DFT results

- rocksalt indium mononitride, -2.4% biaxial strain in the (110) plane: PET-OMAD-S (machine-learned potential) cell volume per atom 12.2 Å³ per atom; vs expt.: unstrained InN (P63mc): volume 15.39 Å³/atom (diffraction)
- AlGa$_{3}$N$_{4}$ [P$\bar{4}$3m, cubic], +0.8% uniaxial strain along [001]: PBEsol elastic strain energy 0.320 meV atom⁻¹, stress along the uniaxial loading direction (positive for tension) 1.373 GPa
- TlScLi$_{2}$S$_{2}$Se$_{2}$ [P1, triclinic], -1.5% uniaxial strain along [010]: HSE06 (remark: without LO-TO splitting) highest optical phonon frequency at Γ 352 cm⁻¹
- PdCsBr$_{3}$ [C2/m, monoclinic], +4.5% biaxial strain in the (100) plane, other dimensions held: r²SCAN+D3(BJ)-ATM elastic strain energy 9.685 meV atom⁻¹, mean in-plane normal stress in the tension-positive convention 0.828 GPa